Computed values

formula; symmetry; case; measured; method; remark; result
Cd2Zn3S3Se2; Imm2; (100) surface, 7.9 Å film; -; WC; doubtful: it includes the strain energy of another functional's geometry; surface energy 0.5 J/m²
Zr8CrFe2Pt; C222; -; -; DFT-PBEsol; -; formation energy -0.2 eV per atom
alpha-SnSe; Pnma; -; band gap 0.9 eV (orthorhombic); TASK; -; theoretical band gap 1.4 eV
RbC3O3; C2/m; neutral He interstitial, 28-atom cell; -; MN12-SX; -; "theoretical widest gap near the Fermi level 2.373 eV; theoretical gap between filled and empty levels 1.496 eV"
Mg3ZrCu8; P3m1; Zn incorporated on the Cu sublattice (site 1 of 4), 1 in 24; -; DFT-r2SCAN; -; "lattice constant a 4.955 Å; lattice constant c 8.032 Å; mean distance from the doped site to its 6 nearest neighbours 2.490 Å; change in volume per atom 0.432 %"
Ca6TiO8; Fm-3m; neutral native O interstitial, 30-atom cell; -; M06-SX; -; "theoretical widest gap near the Fermi level 5.416 eV; theoretical gap between filled and empty levels 5.416 eV"
RuCuZn2; Fm-3m; -; -; DFT-HSE06; -; theoretical band gap 0.0 eV
Co5Pd2; C2/m; -; -; MEAM (force field); -; bulk modulus 228 GPa
UAuSn; P63/mmc; (11-20) surface, 7.5 Å film; -; PET-OMat-S (machine-learned potential); -; surface energy 0.8 J/m²
AgAuPdSn(11-20); P3m1; 9.2 Å film; -; TM; -; density of states within about 0.2 eV of the Fermi level 0.373 states/eV per atom
2H-WS2; P6_3/mmc; Zr incorporated on the W sublattice, 1 in 8; -; DFT (LDA); doubtful; net spin moment of the cell 0.003 μB
Hg4ZnSeTe4; I-4; Cd substituting for Hg, 1 in 12; -; PBE0-1/3; -; "theoretical widest gap near the Fermi level 1.699 eV; theoretical gap between filled and empty levels 1.699 eV"
Ta5W4Al(110); P4/mmm; 9.2 Å film; -; DFT-PBEsol; -; surface energy 2.9 J/m²
Cs2ScTlI6; R-3; -; -; DFT-r2SCAN; -; "lattice constant a 8.972 Å; lattice constant c 20.44 Å"
chalcopyrite MgGeAs2; -; Ta incorporated on the Ge sublattice, 1 in 8; -; AK13; -; "net spin moment of the cell 1 μB; largest spin moment on one atom 0.772 μB"
MoAl4; I4/m; -; -; DFT-HSE06; doubtful: it includes the strain energy of another functional's geometry; formation energy -0.2 eV per atom
Mg2IrSi2; P4/mbm; -; -; MACE-MPA-0 (machine-learned potential); -; formation energy -0.4 eV per atom
Al4PAsSb2; P3m1; neutral missing Al atom (next to 3 P and 1 Sb), 32-atom cell; -; DFT-PBEsol; doubtful; "net spin moment of the cell 0.228 μB; largest spin moment on one atom 0.011 μB"
Hf2Nb3TiC6(100); C2/m; 9.5 Å film; -; DFT-r2SCAN; -; "mean distance to the nearest neighbour 2.161 Å; distance between the film's outermost nuclei 7.853 Å; shortest distance between two atoms 2.093 Å"
SrMg2V2O8; R3m; -; -; DFT-HSE06; -; "density 3.756 g/cm³; mean distance to the nearest neighbour 1.798 Å; lattice constant a 5.638 Å; lattice constant c 17.64 Å; mean distance from Sr to its 6 nearest neighbours 2.525 Å; mean distance from Mg to its 6 nearest neighbours 2.368 Å"
Pd2Cu7AlSn2; Imm2; -; -; DFT-r2SCAN; -; density of states within about 0.4 eV of the Fermi level 0.317 states/eV per atom
Ga2TeS; -; ultrathin sheet; -; DFT-r2SCAN; doubtful; ionization potential 5.1 eV
ScMnNi4; F-43m; Cu incorporated on the Ni sublattice, 1 in 16; -; PBEsol+DMFT; -; "largest lasting moment of a d shell in the paramagnet 3.784 μB; largest instantaneous moment of a d shell 3.891 μB"
SrLa2AlO; P4/mmm; neutral La vacancy, 30-atom cell; -; r2SCAN+D3(BJ)-ATM; -; density of states within about 0.4 eV of the Fermi level 0.504 states/eV per atom
MgPb3Se2Te2; R3m; -; -; EV93; -; "theoretical widest gap near the Fermi level 0.888 eV; theoretical gap between filled and empty levels 0.888 eV"
Sn3S2Se4; -; neutral Sn-on-Se antisite (site 2 of 2) in a sheet, 27-atom cell; -; DFT-HSE06; -; "theoretical widest gap near the Fermi level 1.064 eV; theoretical gap between filled and empty levels 1.064 eV"
infinite-layer SrCuO2; -; Ag incorporated on the Cu sublattice, 1 in 8; -; DFT-r2SCAN; -; density of states within about 0.4 eV of the Fermi level 0.176 states/eV per atom
Tl2O6BrCl; R3m; -; -; DFT-r2SCAN; -; "density 5.870 g/cm³; mean distance to the nearest neighbour 1.857 Å; lattice constant a 6.099 Å; mean distance from Cl to its 3 nearest neighbours 1.498 Å; mean distance from Br to its 3 nearest neighbours 1.666 Å"
Mg5ZnO6(110); P-4m2; 7.9 Å film; -; HSEsol; -; electron affinity 2.7 eV
CdC4N2H4Cl2(100); C2/m; 11.5 Å film; -; DFT (LDA); doubtful: it includes the strain energy of another functional's geometry; surface energy 0.2 J/m²
Pd9NiSn2; P4/mmm; Pb incorporated on the Sn sublattice, 1 in 4; -; HISS; doubtful; largest spin moment on one atom 1.592 μB
MoTe2; P-6m2; sheet, 1 layer; MoTe2 (P63/mmc): electron affinity 4.14 eV (film, 5.6 nm, UPS valence edge combined with the Tauc gap); HISS; -; electron affinity 3.8 eV